Computed values

Compound & Symmetry & Case & Theory & Computed lowest direct bandgap [eV] & experimental value \\
\hline
AsGa₃PSb & #44 & biaxially strained by +1% in the (001) plane & PBEsol+D3(BJ) & 0.292 & - \\
Ca6GaN5 & P63/mcm & - & HSE06 & 1.809 & - \\
SnGeSi2O8 & Imm2 & - & HSE06 & 4.585 & - \\
F₄Pb & #139 & P = 4 GPa & PBE+D3(BJ) & 2.039 & - \\
ordered Mg₀.₆Zn₀.₄O & #139 & - & PBE+D3 & 3.052 & - \\
GaAlO3 & R3c & +1% biaxial strain in the (0001) plane & HSE06@PBE & 5.846 & GaAlO3 (alloy, R-3c): band gap = 6.45 eV (film, XPS energy-loss onset) \\
AlO₄Ta & #65 & - & WC & 1.831 & - \\
ZrSn3Se8 & P-3m1 & - & PBE0@PBE & 2.021 & - \\